When a sheet of VS2 (on the lattice of SnS2) is calculated with HSEsol, the maximum local spin moment is 1.247 μB. We ran DFT (r2SCAN) on trigonal NiBi$_2$ (P31m) and found that its calculated band gap is 0.00 eV. When cubic CaLaNi$_2$S$_6$ (Fm-3m) is calculated with DFT-PBEsol, the calculated band gap is 0.00 eV. When SnZr2WSe8 (P3m1) is calculated with GFN1-xTB (tight binding) (remark: doubtful: it relaxed to a cell whose proportions differ from the given one's by over 8%), the lowest zone-center optical phonon frequency (negative if imaginary) is -40.42 cm⁻¹. When tetragonal Mn$_6$AlGe (P4/mmm) is calculated with PET-OMat-S (machine-learned potential) (remark: not the ground state; doubtful: it relaxed to a cell whose proportions differ from the given one's by over 8%), the lowest zone-center optical phonon frequency (negative if imaginary) is 140.1 cm⁻¹. We ran DFT-PBEsol on a sheet of MoReS$_4$ and found that its density of states N(E) averaged over approximately E$_F$ ± 0.2 eV is 0.512 states/eV per atom. When rhombohedral KLiBi$_2$O$_6$ (R32) (-3% [1-100] uniaxial strain) is calculated with DFT-PBEsol, the length of lattice vector a is 5.627 Å, the unit-cell edge length c is 14.41 Å, the ρ is 6.933 g/cc, the mean NN distance is 2.127 Å, the distance from bismuth to the closest atom in its first coordination shell is 2.073 Å and the maximum first-shell bond length around bismuth is 2.156 Å. When cubic Sr2NiWO6 (Fm-3m) is calculated with DFT (LDA), the total magnetic moment per atom is 0.20 μB/atom. We ran DFT (LDA) on antifluorite dimagnesium stannide and found that its atomic volume is 24.7 Å³/atom. Experimentally, Mg2Sn (Fm-3m) has a volume of 25.73 Å³/atom (diffraction). We ran rVV10 on monoclinic NbPtSe$_4$ (P2/m) and found that its E$_{form}$ is -0.44 eV atom⁻¹. When half-Heusler MnPdSb (F-43m) is calculated with DFT-PBE, the density of states N(E) averaged over approximately E$_F$ ± 0.2 eV is 0.317 states/eV per atom, the mean Fermi velocity ⟨v$_F$⟩ is 7.575 10⁵ m/s, the spin polarisation of the electronic states near the Fermi level is 40.65 % and the maximum local spin moment is 4.224 μB. Experimentally, it has an ordered moment of 3.95 μB (half-Heusler, for Mn, spin moment only, XMCD sum rules). When hexagonal RhCo (P-6m2) (under biaxial strain of +1% in the (0001) plane) is calculated with rev-vdW-DF2, the total magnetic moment per atom is 1.20 μB/atom. We ran PET-OMAD-S (machine-learned potential) on orthorhombic SnHfSi$_2$O$_8$ (Imm2) ((001) biaxial strain, ε$_∥$ = +1.6%, ε$_⊥$ = 0) and found that its E(ε) − E(0) is 6.627 meV atom⁻¹ and its mean biaxial stress (tension positive) is 6.281 GPa. When trigonal WTiSSe$_3$ (P3m1) is calculated with DFT-PBEsol, the density of states N(E) averaged over approximately E$_F$ ± 0.2 eV is 0.219 states/eV per atom. When bcc metallic silver is calculated with DFT (r2SCAN), the atomic volume is 17.4 Å³/atom. Measurements on Ag (Fm-3m) find a volume of 16.87 Å³/atom (diffraction). When tetragonal WMoO$_6$ (P4/nmm) ((001) biaxial strain, ε$_∥$ = +1%, ε$_⊥$ = 0) is calculated with DFT (r2SCAN), the E(ε) − E(0) is 4.130 meV atom⁻¹ and the mean biaxial stress (tension positive) is 4.987 GPa. We ran HSE06@PBE on monoclinic GeSi$_2$O$_6$ (C2) ([100]–[010] shear strain: +1.5%) and found that its calculated band gap is 6.49 eV. We ran DFT-PBEsol on cubic SiSn (F-43m) and found that its bulk modulus B$_0$ is 61 GPa. When hexagonal B$_4$N$_3$P (P-6m2) is calculated with DFT (LDA), the m$_e$* is 0.07 m_0. When wurtzite GaAs (P63mc) is calculated with DFT-PBE, the atomic volume is 24.0 Å³/atom. Experimentally, GaAs (F-43m) has a volume of 22.59 Å³/atom (diffraction). When hexagonal TaWS$_2$Se$_2$ (P-6m2) (pressurized to 2 GPa) is calculated with PBE+D3(BJ), the length of lattice vector a is 3.262 Å, the unit-cell edge length c is 12.15 Å, the ρ is 8.704 g/cc, the mean NN distance is 2.494 Å and the mean Ta-site bond distance (CN = 6) is 2.560 Å. When rhombohedral Li$_2$TaSbO$_6$ (R3) is calculated with MACE-MPA-0 (machine-learned potential) (remark: without LO-TO splitting), the ω$_{max}$(Γ) is 805 cm⁻¹. When cubic BaSrMgWO$_6$ (F-43m) is calculated with DFT-PBEsol (remark: doubtful: it includes the strain energy of another functional's geometry), the E$_{form}$ is -2.86 eV atom⁻¹. We ran EAM (force field) on orthorhombic Fe$_6$Co$_5$Ni (Pmmm) (+1.6% [010] uniaxial strain) and found that its atomic volume is 11.4 Å³/atom. When 4H-carborundum (under biaxial strain of -1.2% in the (0001) plane) is calculated with EDIP (force field), the E(ε) − E(0) is 4.851 meV atom⁻¹ and the mean biaxial stress (tension positive) is -6.329 GPa. When orthorhombic InB$_7$N$_8$ (Amm2) (pressurized to 4 GPa) is calculated with rev-vdW-DF2, the length of lattice vector a is 2.586 Å, the b is 11.90 Å, the unit-cell edge length c is 9.345 Å, the ρ is 3.493 g/cc, the mean NN distance is 1.477 Å and the distance from nitrogen to the closest atom in its first coordination shell is 1.343 Å. We ran DFT (r2SCAN) on trigonal ScBP$_2$ (P-3m1) (-0.75% [0001] uniaxial strain) and found that its density of states N(E) averaged over approximately E$_F$ ± 0.2 eV is 0.426 states/eV per atom. When tetragonal CoRu$_3$Ni$_2$Si$_3$ (I-4m2) is calculated with DFT-PBEsol, the atomic volume is 13.5 Å³/atom. When clinopyroxene CaCoSi$_2$O$_6$ (FM state) is calculated with PBEsol+U, the maximum local spin moment is 2.601 μB. Measurements on CaCoSi2O6 (C2/c) find an ordered moment of 3.3 μB (for Co, give or take 0.15, by neutron diffraction, on a powder). We ran DFT-PBE on orthorhombic iron(III) vanadate (Cmmm) (remark: not the ground state) and found that its density of states N(E) averaged over approximately E$_F$ ± 0.2 eV is 0.611 states/eV per atom, its spin polarisation of the electronic states near the Fermi level is -48.08 % and its maximum local spin moment is 2.822 μB. Measurements on FeVO4 (P-1) find an ordered moment of 4.51 μB (for Fe, the largest of three sites, along the ellipse's major axis, at 2 K, by neutron diffraction). When orthorhombic NbCoP (Pnma) is calculated with DFT-PBE, the maximum local spin moment is 0.000 μB. We ran LAK on tetragonal BaTiO3 (P4mm) (+3% biaxial strain in the (100) plane, other dimensions held) and found that its calculated smallest direct gap is 2.738 eV. In experiments on unstrained BaTiO3 (tetragonal, P4mm), the smallest direct gap is 3.05 eV (single crystal, 298 K, from k^2 extrapolation, optical absorption edge).